Formula  Space group  Case  expt.  Method  Remark  Mean atomic volume [A^3/atom]
ordered Hf₁.₅Zr₁.₅N₂  Cm  uniaxial [001] strain of +2%  -  PBEsol  -  14.0
Ta2Ga3  P4/m  -  -  PBE  -  16.5
Co₃Ni₂Pd₂  R3m  -  -  PET-OMat-S (machine-learned potential)  -  12.3
Fe₆Ge₂Sm₃  Im3̄m  -  -  PBE  -  16.6
B2 MnPt  Pm-3m  -  MnPt (P4/mmm): volume 13.79 Å³/atom (diffraction)  MACE-MPA-0 (machine-learned potential)  not the ground state  15.1
CoEr₅Sn₃  P6₃/mcm  -  -  PBE  -  25.4
GeSiO4  I-4  -  -  PBEsol  -  15.4
CdHgMn₂S₄  P3m1  -  -  PET-OMat-S (machine-learned potential)  not the ground state  24.4
ordered Sn₀.₁₂₅Si₀.₃₇₅Ge₀.₅  Amm2  biaxially strained by -3% in the (010) plane  -  GFN1-xTB (tight binding)  -  23.3
CaCd₂O₄Pb  P4/mmm  -  -  PBE  -  15.9
Bi₃STe₂  P3̄m1  biaxially strained by -2.4% in the (0001) plane  -  r2SCAN+D3(BJ)  -  31.7
ordered Ge₀.₆₂₅Sn₀.₃₇₅  Amm2  under 5 GPa pressure  -  SevenNet-l3i5 (machine-learned potential)  -  25.8
Ga₇P₈Y  P3m1  -  -  RPBE  -  23.0
NaLaO2  R-3m  -  -  PBEsol  -  16.2
As₂BaCr₂  I4/mmm  -  -  RPBE  -  22.9
Zr4SiC  Imma  -0.8% biaxial strain in the (001) plane  -  PBEsol  -  19.4